DFT results

N5 V2 Zr3 (Immm) | r²SCAN | ρ$_{calc}$ 6.614 g/cm^3 | ⟨d$_{NN}$⟩ 2.211 Å | lattice parameter along the a axis 3.168 Å | cell length b 4.474 Å | cell length c 15.79 Å | avg. NN distance at the Zr site (6 neighbors) 2.241 Å
As1 Ga1 N1 Sb1 (P3m1) | GGA-PBEsol | average DOS within approximately ±0.2 eV of the Fermi level 0.325 states/eV per atom
CuGe2 (I4/mmm) | GGA-PBE (remark: doubtful: it includes the strain energy of another functional's geometry) | E$_{form}$ 0.30 eV per atom
orthorhombic PtSi (Pnma), +1% biaxial strain in the (100) plane | GGA-PBEsol | cell volume per atom 15.0 Å3/atom [lab value: unstrained PtSi (Pnma): volume = 14.79 Å³/atom (diffraction)]
Al2 N6 Sc3 Y1 (C2/m) | LDA | electron band mass 0.21 mₑ
Cr1 F6 Zr1 (Fm$\bar{3}$m) | GGA-PBEsol | average DOS within approximately ±0.2 eV of the Fermi level 0.513 states/eV per atom | spin polarization near the Fermi level 100 % | maximum atom-resolved spin moment 3.198 μ_B
F1 La1 Mg2 Te3 (P$\bar{6}$m2), +0.8% biaxial strain in the (0001) plane | GGA-PBE | calculated smallest valence-to-conduction band gap at the same k-point 1.421 eV
K2 Li1 Te3 (Cmcm) | GGA-PBEsol | cell volume per atom 34.3 Å3/atom